1. zinc-blende hafnium carbide, uniaxially strained by +3% along [001], zero transverse strain: PBEsol (remark: doubtful: the gap is so narrow that the bands may be inverted) electron effective mass 0.50 electron masses
2. NaCl-type strontium sulfide, uniaxially strained by +1% along [001]: PBEsol volume 26.8 Å³ per atom; vs lab value: unstrained SrS (Fm-3m): volume 27.27 Å³/atom (diffraction)
3. Hf<sub>2</sub>PbSrO<sub>6</sub> (P4/mmm, no. 123): HSE06@PBE calculated smallest direct gap 4.563 eV
4. AlInO<sub>3</sub> (R32, no. 155), biaxially strained by -2% in the (10-10) plane: PET-MAD-S 1.6 (machine-learned potential) volume 10.3 Å³ per atom
5. VTiHf<sub>3</sub>N<sub>5</sub> (Imm2, no. 44), uniaxially strained by -1% along [010]: PBE (remark: doubtful) density of states within about 0.2 eV of the Fermi level 0.555 states/eV per atom, energy relative to the unstrained cell 1.767 meV/atom, uniaxial stress, positive in tension -5.508 GPa
6. ordered Ta<sub>0.5</sub>Nb<sub>0.5</sub>As (Imm2, no. 44), biaxially strained by +1% in the (001) plane: r2SCAN (remark: without LO-TO splitting) highest zone-center phonon 260 cm⁻¹
7. orthorhombic magnesium silicon nitride: PBEsol longest distance from N to its first shell of neighbours 1.762 Å
8. ordered NaTa<sub>0.5</sub>Nb<sub>0.5</sub>O<sub>3</sub> (R3, no. 146), biaxially strained by +0.75% in the (0001) plane: PET-OMat-S (machine-learned potential) lowest optical phonon at the zone centre (negative if imaginary) 132.4 cm⁻¹
9. ordered Cd<sub>0.6</sub>Hg<sub>0.4</sub>Te (R3m, no. 160), biaxially strained by +2% in the (100) plane: AM05 energy relative to the unstrained cell 5.352 meV/atom, mean in-plane stress, positive in tension 1.267 GPa
10. LiCrS2 (P-3m1): r2SCAN (remark: not the ground state) magnetic moment 0.75 μB per atom
11. CdPbSSe (R3m, no. 160): PBEsol hole mass (harmonic mean over directions) 0.445 m_e
12. ordered Hf<sub>0.5</sub>Zr<sub>0.5</sub>N (Fdd2, no. 43): LDA density of states within about 0.4 eV of the Fermi level 0.256 states/eV per atom
13. ordered SnS<sub>1.75</sub>Se<sub>0.25</sub> (R3m, no. 160), biaxially strained by -2.4% in the (10-10) plane: LDA electron effective mass 0.36 electron masses
14. cobalt distannide (I4/mcm, no. 140), +3% (001) biaxial strain, out-of-plane dimension fixed: PBEsol (remark: without LO-TO splitting) highest zone-center phonon 205 cm⁻¹
15. ordered TaW<sub>0.5</sub>Mo<sub>0.5</sub>P<sub>2</sub> (P3m1, no. 156): r2SCAN density of states within about 0.2 eV of the Fermi level 0.391 states/eV per atom
16. titanium nitride, biaxially strained by +0.75% in the (001) plane: PBE+D3(BJ)-ATM (remark: without LO-TO splitting) highest zone-center phonon 539 cm⁻¹
17. calcium sulfate (F-43m, no. 216), uniaxially strained by -2% along [111]: RPBE lowest optical phonon at the zone centre (negative if imaginary) -47.45 cm⁻¹, mean electronic relative permittivity 1.828, long-wavelength refractive index (mean over directions) 1.352, birefringence (extraordinary less ordinary index) -0.003; vs lab value: unstrained CaSO4 (Cmcm): refractive index 1.57 (anhydrous); unstrained CaSO4 (anhydrite, Cmcm): electronic permittivity 2.5 (polycrystal, at optical frequencies), size of the birefringence 0.044 (single crystal, average value for the natural mineral)
18. NaInO2 (R-3m), at 20 GPa: PET-MAD-S 1.6+D3(BJ) (machine-learned potential) volume 10.5 Å³ per atom
19. Nb<sub>2</sub>CSi (R-3m, no. 166): PBE density of states within about 0.2 eV of the Fermi level 0.689 states/eV per atom, mean Fermi velocity 4.676 10⁵ m/s
20. ordered Mg<sub>0.5</sub>Zn<sub>0.5</sub>O (Pmn2<sub>1</sub>, no. 31): PBEsol hole mass (harmonic mean over directions) 0.829 m_e
21. cubic potassium antimonide (Fm-3m, no. 225), under an applied pressure of 1 GPa: PBE lowest optical phonon at the zone centre (negative if imaginary) 66.94 cm⁻¹
22. PtHfS<sub>4</sub> (P2/m, no. 10), biaxially strained by +0.75% in the (100) plane: PBE+D3(BJ) electron effective mass 0.43 electron masses
23. PtGeO<sub>2</sub> (P4mm, no. 99): LDA (remark: doubtful) electron effective mass 0.28 electron masses
24. ordered Sc<sub>0.5</sub>Al<sub>0.5</sub>N (P3m1, no. 156), uniaxially strained by -0.75% along [0001]: PBEsol volume 12.2 Å³ per atom